DFT results

r2SCAN+rVV10 run on MnZr3S8 (R-3m) finished: atomic volume = 22.3 Å3/atom
DFT-HSE06 run on n = 3 Ruddlesden-Popper Ca₄Ti₃O₁₀ finished: atomic volume = 11.6 Å3/atom
DFT-r2SCAN run on Y2PbS (I41/amd) finished: atomic volume = 26.4 Å3/atom
r2SCAN+rVV10 run on CaGd₂Te₄ (No. 10) finished: atomic volume = 34.7 Å3/atom
r2SCANh run on CdAlSbSe (No. 160) finished: atomic volume = 28.8 Å3/atom
r2SCAN+rVV10 run on MoGa₃₁Sb₈As₂₄ (No. 8) finished: atomic volume = 24.0 Å3/atom
DFT-r2SCAN run on TlCu₃Te₃ (No. 148) finished: atomic volume = 26.5 Å3/atom
DFT-r2SCAN run on CsBiSiS4 (P21/c) finished: atomic volume = 29.2 Å3/atom; vs lab value: volume 27.98 Å³/atom (153 K, diffraction)
DFT-r2SCAN run on SrNi₂Ga₂ (No. 139) finished: atomic volume = 18.1 Å3/atom
DFT-r2SCAN run on MgGe₄O₉ (No. 150) finished: atomic volume = 11.5 Å3/atom
DFT-r2SCAN run on Al₂Ti₅N₃ (No. 166) finished: atomic volume = 12.3 Å3/atom
DFT-r2SCAN run on AgFeS2 (I-42d) finished: atomic volume = 20.8 Å3/atom; vs lab value: volume 20.04 Å³/atom (diffraction)